DFT results

Pb3Zn2S5 in C2/m by PBE0 => calculated smallest direct gap 1.608 eV
elemental chlorine (Cl) in P2_1/c, at p = 4.5 GPa by QSGW => calculated smallest direct gap 5.254 eV
NaCu3SSe in P3m1 by HSE03 => calculated smallest direct gap 2.146 eV, hole mass (harmonic mean over directions) 0.657 m_e
double perovskite Ba2ScNbO6 by HISS => calculated smallest direct gap 4.984 eV
Sb3GaS3Se3 in R3, in the In3GaS3Se3 lattice by HLE16 => calculated smallest direct gap 1.361 eV
TlSe-type InGaTe2 in I4/mcm, biaxial ε∥ = +2%, (110) plane by HISS => calculated smallest direct gap 0.430 eV, energy relative to the unstrained cell 4.390 meV/atom, mean in-plane stress, positive in tension 1.106 GPa
monoclinic hafnium dioxide in P2_1/c, under uniaxial strain of +1% in the [001] direction by HSE12 => calculated smallest direct gap 6.233 eV; vs lab value: unstrained HfO2 (monoclinic, P21/c): smallest direct gap = 5.61 eV (powder, 300 K, diffuse reflectance)
Sr2Y2AgAuSe6 in Amm2 by hybrid DFT (HSE06) => calculated smallest direct gap 2.361 eV
LiYSe2 in P3m1 by hybrid DFT (HSE06) => calculated smallest direct gap 3.770 eV, hole mass (harmonic mean over directions) 0.463 m_e
In2GaAlP3Sb in Cm, biaxial ε∥ = -1%, (001) plane by hybrid DFT (HSE06) => calculated smallest direct gap 0.890 eV, energy relative to the unstrained cell 1.667 meV/atom, mean in-plane stress, positive in tension -1.079 GPa
GaAl2N3 in Imm2, +1.5% uniaxial deformation along [001], cell otherwise fixed by GLLB-SC => calculated smallest direct gap 4.966 eV; vs lab value: GaAl2N3 (alloy, P63mc): band gap = 4.87 eV (film, optical transmittance and reflectance)
MgLuNO in P4/mmm by hybrid DFT (HSE06) => calculated smallest direct gap 2.141 eV